Simulation summary

Compound, Space group, System, Functional, Remark, Result, measured
ordered Ge0.2Si0.8C, "I-4, no. 82", -, DFT-PBEsol, -, lowest optical phonon at the zone centre (negative if imaginary) 276.9 cm⁻¹; mean electronic relative permittivity 7.286; long-wavelength refractive index (mean over directions) 2.699, -
Ta2VSi6 (tantalum vanadium silicide), "C222, no. 21", -, DFT (LDA), doubtful: it includes the strain energy of another functional's geometry, formation energy -0.53 eV/atom, -
m-zirconium(IV) oxide, -, +1.5% biaxial strain in the (001) plane, DFT (LDA), doubtful, mean electron effective mass 1.46 m_e, -
copper thiogallate, "Ama2, no. 40", -, DFT-r2SCAN, -, volume 18.7 Å³/atom, CuGaS2 (I-42d): volume = 18.72 Å³/atom (diffraction)
Pd2CuSn intermetallic, "P-6m2, no. 187", -, DFT-r2SCAN, -, formation energy -0.15 eV/atom, -
alpha-quartz silicon(IV) oxide, "P3221, no. 154", at 5 GPa, DFT-PBE, -, mean electron effective mass 0.48 m_e, "SiO2 (amorphous): electron mass = 0.5 m_e (film, tunnelling effective mass, thermally grown thin oxide, Fowler-Nordheim tunnelling)"
MoRu intermetallic, "P4/mmm, no. 123", on the lattice of NbRu, DFT-PBE, -, mean distance to the nearest neighbour 2.757 Å; mean distance from the Mo site to its 14 nearest neighbours 2.938 Å, -
SnGe2Se3, "Cm, no. 8", +1.6% biaxial strain in the (001) plane, DFT-PBEsol, -, volume 24.1 Å³/atom, -
LiPbAlBi2 intermetallic, "Pmmm, no. 47", -, TPSS, "doubtful: the k-mesh, or the interpolation on it, may be too coarse", density of states within about 0.2 eV of the Fermi level 0.505 states/eV per atom, -
delafossite CuRhO2, R-3m, +3.6% biaxial strain in the (0001) plane, PET-OMAD-S (machine-learned potential), -, volume 12.0 Å³/atom, unstrained CuRhO2 (R-3m): volume = 11.71 Å³/atom (diffraction)
ordered Hf0.25Zr0.75O2, "P-4m2, no. 115", -1.5% biaxial strain in the (001) plane, DFT-PBEsol, -, "energy relative to the unstrained cell 9.470 meV/atom; mean in-plane stress, positive in tension -9.096 GPa", -
GeSi2O6, "C2, no. 5", +0.5% biaxial strain in the (001) plane, DFT-r2SCAN, -, longest distance from Si to its first shell of neighbours 1.624 Å; strain normal to the (001) plane -0.183 %, -
TiWN2, R-3m, at 1.5 GPa, r2SCAN+rVV10, -, calculated band gap 0.00 eV, -
Ga2SbCl, "R-3m, no. 166", -, PET-OMat-S (machine-learned potential), -, volume 25.7 Å³/atom, -
cubic cadmium(II) selenide, "F-43m, no. 216", -, PBE+D4, -, volume 28.9 Å³/atom, CdSe (P63mc): volume = 28.05 Å³/atom (diffraction)
In9Ga3Se6TeS5, "P31m, no. 157", -, PBE+D3(BJ), -, calculated smallest direct gap 0.579 eV, -
ordered Sn0.5Ge0.5Se2, "P-3m1, no. 164", +1.5% shear strain between [0001] and [1-100], RPBE+D3, -, density of states within about 0.4 eV of the Fermi level 0.248 states/eV per atom, -
Ge5C, P-62m, +1% biaxial strain in the (0001) plane, DFT-PBE, -, volume 19.6 Å³/atom, -
ZrLi intermetallic, "Pm-3m, no. 221", on the lattice of ZrRu, SCAN, -, density of states within about 0.2 eV of the Fermi level 0.914 states/eV per atom; mean Fermi velocity 3.613 10⁵ m/s, -
HfCoSi (hafnium cobalt silicide), "F-43m, no. 216", -, DFT-PBE, -, net magnetic moment 0.27 μB/atom, -
ScB5N6, "P-6m2, no. 187", -, DFT (LDA), doubtful, density of states within about 0.4 eV of the Fermi level 0.155 states/eV per atom, -
InAl5As6 (indium aluminum arsenide), "P3m1, no. 156", +3.6% shear strain between [1-100] and [11-20], DFT-PBEsol, -, mean electron effective mass 0.33 m_e, -
CrMoN2 (chromium molybdenum nitride), "P3m1, no. 156", -, DFT-PBEsol, -, lattice constant a 2.760 Å; lattice constant c 10.76 Å; density 8.229 g/cm³; mean distance to the nearest neighbour 2.066 Å; shortest distance from Mo to its first shell of neighbours 2.110 Å; longest distance from Mo to its first shell of neighbours 2.188 Å, -
potassium tetrafluoropalladate(II), "I4/mmm, no. 139", "-3% biaxial strain in the (001) plane, other dimensions held", DFT-PBE, -, calculated band gap 0.00 eV, -
PdAu2In3 intermetallic, "R3m, no. 160", -, SCAN, -, density of states within about 0.2 eV of the Fermi level 0.387 states/eV per atom, -
ordered Hg0.2Zn0.8S, "I-4m2, no. 119", -, Stillinger-Weber (force field), -, bulk modulus 75 GPa, -
brookite titanium(IV) oxide, -, "-3% uniaxial strain along [001], other dimensions held", DFT-PBE, -, "hole mass (harmonic mean over directions) 1.545 m_e; energy relative to the unstrained cell 9.885 meV/atom; uniaxial stress, positive in tension -9.429 GPa", "unstrained TiO2 (anatase, I41/amd): hole mass = 0.8 m_e"
ordered In0.5Ga0.375Al0.125N, "Pm, no. 6", -, DFT-PBE, -, calculated band gap 0.53 eV, -
Cu2FeGeS4, Fmm2, +1.5% shear strain between [010] and [001], mBJ, -, net magnetic moment 0.00 μB/atom, -
MnFe3Ni4 intermetallic, "P2/m, no. 10", +1.5% biaxial strain in the (001) plane, LAK, -, net magnetic moment 1.84 μB/atom, -
ordered Al0.25In0.75P0.25As0.75, "Pm, no. 6", at 1.5 GPa, LAK, doubtful, hole mass (harmonic mean over directions) 0.194 m_e, -
PdNi3 intermetallic, "Cmmm, no. 65", -, DFT-r2SCAN, -, density of states within about 0.2 eV of the Fermi level 1.357 states/eV per atom; mean Fermi velocity 2.672 10⁵ m/s; spin polarisation near the Fermi level -79.67 %; largest spin moment on one atom 0.859 μB, -